Calculated properties

CdSc<sub>2</sub>O<sub>4</sub> (P-42m)
functional: DFT-r2SCAN
volume: 16 Å^3/atom

BaSrAuP (F-43m)
functional: WC
m<sub>h</sub>* (harmonic average over directions): 0.254 m_0

3C-aluminum nitride
functional: DFT (LDA)
volume: 10 Å^3/atom
experiment: AlN (P63mc): volume = 10.43 Å³/atom (diffraction)

LiTaS<sub>3</sub> (R3c)
functional: EV93
theoretical lowest direct band-gap energy E<sub>dir</sub>: 1.219 eV

Li2Mg2SbAs (P4mm)
functional: PBEsol+D3
remark: without LO-TO splitting
ω<sub>max</sub>(Γ): 382 cm⁻¹

SrInP (P3m1)
functional: WC
enthalpy of formation: -0.7 eV atom⁻¹

HfZr<sub>2</sub>TiO<sub>8</sub> (I-42m), +2% (001) biaxial strain
functional: DFT-r2SCAN
remark: without LO-TO splitting
ω<sub>max</sub>(Γ): 725 cm⁻¹

Mo4S2Se5Te (P3m1)
functional: GFN1-xTB (tight binding)
remark: doubtful: it relaxed to a cell whose proportions differ from the given one's by over 8%
C44: 13.13 GPa
ν<sub>H</sub>: 0.294

NbMo<sub>2</sub>AlC<sub>2</sub> (P6<sub>3</sub>/mmc)
functional: DFT-HSE06
remark: doubtful: it includes the strain energy of another functional's geometry
enthalpy of formation: -0.4 eV atom⁻¹

half-Heusler lanthanum platinum bismuthide (F-43m)
functional: DFT-PBEsol
frequency of the highest optical mode at Γ in the computed cell: 150.3 cm⁻¹

AgSn (P21/m)
functional: r2SCAN+rVV10
DOS within ~0.2 eV of E<sub>F</sub>: 0.338 states/eV per atom
Fermi-surface average of v<sub>F</sub>: 10.14 10⁵ m/s

Ag2IrNiCu2Al2 (P-4m2)
functional: PET-OMat-S (machine-learned potential)
enthalpy of formation: -0.1 eV atom⁻¹

BaPdH6 (R-3m)
functional: PET-MAD-S 1.6 (machine-learned potential)
C44: 23.80 GPa
ν<sub>H</sub>: 0.240
polycrystalline longitudinal elastic wave velocity v<sub>l</sub>: 3.655 km/s
polycrystalline transverse sound velocity: 2.136 km/s
Debye temperature from elastic constants: 308.1 K

Ti<sub>2</sub>AlCu (P4/mmm), constrained to the Ti<sub>2</sub>AlAg lattice
functional: DFT-r2SCAN
wavenumber of the lowest-lying optical phonon at the Brillouin zone centre (negative if imaginary): 143.0 cm⁻¹

zinc cyanamide (ZnCN<sub>2</sub>) (R-3m)
functional: DFT-r2SCAN
remark: doubtful: two programs disagree under PBEsol
phonon thermal conductivity κ<sub>ph</sub> in the plane normal to c at 300 K: 4.259 W/m-K
κ<sub>L</sub> along the c axis at 300 K: 7.249 W/m-K

LaAlTe<sub>2</sub> (Pm), [001] axis strained uniaxially by -2.4%
functional: DFT-PBEsol
E(ε) − E(0): 5.201 meV atom⁻¹
longitudinal stress in uniaxial tension (+) or compression (−): -2.510 GPa